Computed values

## rock-salt TaC (Fm-3m, no. 225)
PW91 results
density of states within about 0.2 eV of the Fermi level: 0.313 states/eV per atom
mean Fermi velocity: 9.606 10⁵ m/s
Drude plasma energy (mean over directions): 8.315 eV
resistivity times mean free path, ρλ (mean over directions): 6.888 10⁻¹⁶ Ω m²
measured: plasma energy 7.9 eV (fit to optical phase data)

## AlB2-type YB2 (P6/mmm), -2.4% biaxial strain in the (0001) plane
DFT (PBE) results
density of states within about 0.2 eV of the Fermi level: 0.347 states/eV per atom
mean Fermi velocity: 6.015 10⁵ m/s
Drude plasma energy (mean over directions): 5.458 eV
Drude plasma energy (in the basal plane): 5.737 eV
Drude plasma energy (along c): 4.854 eV
resistivity times mean free path, ρλ (mean over directions): 10.48 10⁻¹⁶ Ω m²

## TiWCuNi intermetallic (F-43m, no. 216), at the lattice parameters of TiWMoNi
DFT (PBE) results
density of states within about 0.2 eV of the Fermi level: 1.361 states/eV per atom
mean Fermi velocity: 1.969 10⁵ m/s
spin polarisation near the Fermi level: -10.86 %
largest spin moment on one atom: 0.259 μB

## Zr<sub>2</sub>Ir intermetallic (I4/mcm, no. 140)
DFT (PBEsol) results
density of states within about 0.2 eV of the Fermi level: 1.183 states/eV per atom
Drude plasma energy (mean over directions): 3.582 eV
Drude plasma energy (in the basal plane): 3.510 eV
Drude plasma energy (along c): 3.721 eV
resistivity times mean free path, ρλ (mean over directions): 11.47 10⁻¹⁶ Ω m²
resistivity times mean free path, ρλ (in the basal plane): 11.70 10⁻¹⁶ Ω m²

## B1 ScP
PW91 results
density of states within about 0.2 eV of the Fermi level: 0.128 states/eV per atom

## MgAl intermetallic (Fd-3m, no. 227)
DFT (PBE) results
density of states within about 0.2 eV of the Fermi level: 0.421 states/eV per atom
mean Fermi velocity: 9.972 10⁵ m/s

## WC-type MoC
DFT (PBE) results
density of states within about 0.2 eV of the Fermi level: 0.216 states/eV per atom
mean Fermi velocity: 5.499 10⁵ m/s

## TaP (tantalum phosphide) (P-6m2, no. 187)
vdW-DF-C09 results
density of states within about 0.2 eV of the Fermi level: 0.149 states/eV per atom

## YB6 (Pm-3m), +3% biaxial strain in the (001) plane
DFT (PBE) results
density of states within about 0.2 eV of the Fermi level: 0.131 states/eV per atom

## hcp Re (P63/mmc)
r2SCAN meta-GGA results
density of states within about 0.2 eV of the Fermi level: 0.743 states/eV per atom
Drude plasma energy (mean over directions): 7.656 eV
Drude plasma energy (in the basal plane): 6.990 eV
Drude plasma energy (along c): 8.838 eV
resistivity times mean free path, ρλ (mean over directions): 6.096 10⁻¹⁶ Ω m²
resistivity times mean free path, ρλ (in the basal plane): 7.310 10⁻¹⁶ Ω m²

## TaWC (tantalum tungsten carbide) (P3m1, no. 156)
DFT (PBE) results
density of states within about 0.2 eV of the Fermi level: 0.326 states/eV per atom
mean Fermi velocity: 6.757 10⁵ m/s

## TiAl intermetallic (P-6m2, no. 187)
DFT (PBE) results
density of states within about 0.2 eV of the Fermi level: 1.279 states/eV per atom
mean Fermi velocity: 2.884 10⁵ m/s
Drude plasma energy (mean over directions): 4.568 eV
Drude plasma energy (in the basal plane): 5.003 eV
Drude plasma energy (along c): 3.539 eV
resistivity times mean free path, ρλ (mean over directions): 7.932 10⁻¹⁶ Ω m²

## Hf<sub>2</sub>TiN<sub>3</sub> (hafnium titanium nitride) (P-3m1, no. 164)
DFT (PBE) results
density of states within about 0.2 eV of the Fermi level: 0.332 states/eV per atom

## Na2AuSn (F-43m)
DFT (PBEsol) results
density of states within about 0.2 eV of the Fermi level: 0.348 states/eV per atom
mean Fermi velocity: 7.556 10⁵ m/s
shear modulus (Hill average): 16.97 GPa
Young's modulus (Hill average): 45.04 GPa
elastic constant C11: 57.80 GPa
elastic constant C12: 36.27 GPa

## ThCr2Si2-type LaCo2Si2 (I4/mmm)
r2SCAN meta-GGA results
density of states within about 0.2 eV of the Fermi level: 0.604 states/eV per atom

## TiNi<sub>2</sub>Al intermetallic (Fm-3m, no. 225)
DFT-LDA results
density of states within about 0.2 eV of the Fermi level: 0.840 states/eV per atom
mean Fermi velocity: 3.104 10⁵ m/s